chalcopyrite CdSiAs2 (space group I-42d, tetragonal), under 2 GPa; GGA-PBEsol; volume: 23 Å³/atom
orthorhombic NbSi2 (space group Cmcm, orthorhombic); r²SCAN; volume: 15 Å³/atom [experiment: NbSi2 (P6222): volume 14.60 Å³/atom (diffraction)]
tetragonal CdTa2Mo (space group P4/mmm, tetragonal); vdW-DF-C09; volume: 18 Å³/atom
UNi5 (space group F-43m); LDA+SOC; volume: 12 Å³/atom
hexagonal Ti3Co3Ge2Si (space group P-62m, hexagonal), -3% strain applied along the [11-20] axis; GGA-PBEsol; volume: 13 Å³/atom
monoclinic BiTeSe3 (space group P2_1/m, monoclinic), under 6 GPa; r²SCAN; volume: 26 Å³/atom
ZnIn2GeO6 (space group P-6m2); LDA; volume: 12 Å³/atom
orthorhombic CaMgLa2O5 (space group Immm, orthorhombic); rSCAN; volume: 15 Å³/atom
FeRh2Al3 (space group P4/mmm); r²SCAN; volume: 13 Å³/atom
hexagonal ZrFe2Sb (space group P6_3/mmc, hexagonal); r2SCAN+rVV10 (remark: not the ground state); volume: 17 Å³/atom
tetragonal ordered Cs0.5Rb0.5F2 (space group P4/mmm, tetragonal); GGA-PBEsol; volume: 19 Å³/atom
tetragonal CaTiIrAl (space group P4/nmm, tetragonal); r²SCAN; volume: 17 Å³/atom
orthorhombic Ag2HgSnS4 (space group Ama2, orthorhombic); GGA-PBEsol; volume: 24 Å³/atom
rhombohedral Pb2CaB6O12 (space group R-3, rhombohedral), under biaxial strain of -1.5% in the (0001) plane; r2SCAN+rVV10; volume: 11 Å³/atom
chalcopyrite CuBSe2; PET-OMat-S (machine-learned potential); volume: 17 Å³/atom
monoclinic CH7P7O4 (space group Pc, monoclinic); PET-OMat-S+D3(BJ) (machine-learned potential); volume: 14 Å³/atom